First-principles data

crystal; symmetry; case; method; remark; result; lab value
spinel ZnGa2O4; Fd-3m, No. 227; -; HSEsol; -; calculated E_g 4.50 eV; -
CaSnO3; Pnma, No. 62; -; HSE06+D3; -; calculated E_g (direct) 4.59 eV; -
La2O2(SO4); C2/c, No. 15; -; r2SCAN; -; "length of lattice vector a 14.406 Å; lattice parameter b 4.284 Å; c lattice constant 8.384 Å; crystallographic angle β 107.04 °"; a = 14.349, b = 4.285, c = 8.386 Å (powder, neutron and X-ray diffraction, on the paper's own axes)
zinc-blende GaP; F-43m; -; r²SCANh; without LO-TO splitting; top zone-centre optical mode 364 cm^-1; highest zone-centre phonon = 366 cm⁻¹ (300 K, infrared reflectivity)
KInS2; C2/c, No. 15; -; LAK; -; calculated E_g (direct) 2.82 eV; -
double perovskite Ba2NiWO6; -; -; MS2; -; length of lattice vector a 8.048 Å; a = 8.066 Å (diffraction)
otavite (CdCO3); R-3c; -; rev-vdW-DF2; -; "C33 98.9 GPa; C44 34.2 GPa; C66 43.9 GPa"; -
antifluorite Na2S; Fm-3m, No. 225; -; PBE; -; bulk modulus B_0 28 GPa; bulk modulus = 49.4 GPa (antifluorite, isothermal, literature value used as model input)
pyrite FeS2; Pa-3, No. 205; geometry: r2SCAN; PBE0; -; calculated E_g 2.96 eV; -
rocksalt PbSe; Fm-3m, No. 225; -; SCAN; -; calculated E_g (direct) 0.57 eV; smallest direct gap = 0.29 eV (rocksalt, 300 K)
Ba3MgSb2O9; P63/mmc, No. 194; -; PBEsol; -; high-frequency dielectric constant ε_∞ 4.06; -
hexagonal close-packed Tl; -; -; PBE0; -; atomic volume 30.0 Å³/atom; volume = 28.57 Å³/atom (297 K, diffraction)
rhombohedral CsGeBr3; R3m; -; r²SCAN+rVV10; -; "length of lattice vector a 7.827 Å; c lattice constant 9.849 Å"; a = 7.899, c = 9.998 Å (powder X-ray diffraction)
LaIr3; R-3m, No. 166; -; HSEsol; -; formation energy per atom -0.56 eV/atom; -
CaC2-type KO2; -; -; revPBE+D3; -; "length of lattice vector a 3.964 Å; c lattice constant 6.785 Å"; a = 5.72 Å (C11a type, tetragonal, face-centred tetragonal cell setting)
wurtzite-derived ZnSiN2; -; -; PBE; -; "length of lattice vector a 5.282 Å; lattice parameter b 6.306 Å; c lattice constant 5.070 Å"; a = 5.246, b = 6.28, c = 5.022 Å (powder XRD, on the paper's own axes)
orthorhombic Sb2Se3; Pnma; -; r²SCAN+D4; the highest polar mode's; ν_TO(Γ) 232 cm^-1; -
C14 TiCr2; -; -; RPBE; -; atomic volume 13.8 Å³/atom; volume = 14.05 Å³/atom (diffraction)
Fe2GeO4; Fd-3m; -; r²SCAN+U; -; atomic volume 10.7 Å³/atom; volume = 10.63 Å³/atom (diffraction)
CoP; Pnma; -; RPBE; -; atomic volume 11.7 Å³/atom; volume = 11.66 Å³/atom (diffraction)
Mg3(BO3)2; Pnnm; -; PBE; -; atomic volume 9.6 Å³/atom; volume = 9.29 Å³/atom (diffraction)
K2O2; Cmce, No. 64; -; r²SCAN0; -; formation energy per atom -1.13 eV/atom; formation enthalpy = -494.1 kJ/mol (298.15 K)
KIO4; I41/a, No. 88; -; r²SCAN0; of the electrons alone, at long wavelengths; "refractive index 1.58; optical anisotropy Δn 0.0218"; refractive index = 1.6205 (tetragonal, at 589 nm)
Cs2HgSe2; Pbam, No. 55; -; B3LYP; -; formation energy per atom -1.02 eV/atom; -
HfAg; P4/nmm; -; MS2; -; atomic volume 18.8 Å³/atom; -
cubic CdF2; -; -; r²SCAN0; -; calculated E_g 6.49 eV; band gap = 8.0 eV (cubic fluorite)
Pt; Fm-3m; -; vdW-DF-cx; -; magnetic moment 0.00 μB/atom; -
LiF; Fm-3m, No. 225; -; r²SCAN+D4; -; "maximum Gamma-point phonon wavenumber with the LO-TO correction 663 cm^-1; LO phonon frequency at Γ 663 cm^-1"; zone-centre LO phonon = 662 cm⁻¹ (cubic)
SrIn2As2; P63/mmc, No. 194; -; rVV10; -; "shear modulus of a randomly oriented polycrystal 26.7 GPa; polycrystalline Young's modulus E 66.2 GPa; Poisson's ratio of a randomly oriented polycrystal 0.242; C11 80.6 GPa; C12 23.2 GPa; C13 24.6 GPa"; -
powellite (CaMoO4); -; -; vdW-DF-cx; -; formation energy per atom -2.65 eV/atom; formation enthalpy = -369.5 kcal/mol (298 K)
scheelite ZrGeO4; -; -; LDA; -; bulk modulus B_0 240 GPa; bulk modulus = 238 GPa (high-pressure angle-dispersive powder X-ray diffraction)
CaZn2P2; P-3m1, No. 164; geometry: r2SCAN; TASK; -; calculated E_g 1.60 eV; -